First-principles data

GGA-PBE run on HfO2 (hafnium oxide) (No. 152) finished: formation energy = -3.34 eV/atom [lab value: HfO2 (phase not stated): formation enthalpy = -1113 kJ/mol (298 K)]
PET-OMat-S+D3(BJ) (machine-learned potential) run on YSc2Ga3N6 (No. 5), +0.5% biaxial strain parallel to (010) finished: volume = 11.1 Å³/atom
r2SCAN meta-GGA run on La8Ni2Cr2O17 (No. 5) finished: magnetic moment = 0.34 μB/atom
PET-OMat-S (machine-learned potential) run on Ba2BiVO6 (No. 87) finished: bulk modulus = 125 GPa
MACE-MPA-0+D3(BJ) (machine-learned potential) run on CsSnI2Br (P4/mmm), +1.6% biaxial strain in the (001) plane finished: volume = 45.8 Å³/atom
GGA-PBE run on GeS (germanium monosulfide), 2D sheet (remark: without LO-TO splitting) finished: highest zone-center phonon = 335 cm-1
revPBE run on Au3Ga (No. 221) finished: theoretical band gap = 0.00 eV
PW91 run on Ba2LaSbO6 (No. 12) finished: volume = 16.8 Å³/atom
r2SCAN meta-GGA run on Mg3SSe2 (P3m1) finished: hole mass (harmonic mean over directions) = 0.655 m_e
DFT-LDA run on BiTeCl (bismuth tellurochloride) (No. 186) finished: theoretical band gap = 1.10 eV [lab value: band gap = 0.77 eV (an absorption edge that doping may raise slightly, at 5 K, by infrared transmission, on thin flakes)]
DFT-LDA run on InGaSeTe, 2D sheet, +1.2% in-plane biaxial strain (remark: doubtful) finished: ionization potential = 5.24 eV
SevenNet-l3i5 (machine-learned potential) run on MgZnSe2 (No. 156) (remark: without LO-TO splitting) finished: highest zone-center phonon = 300 cm-1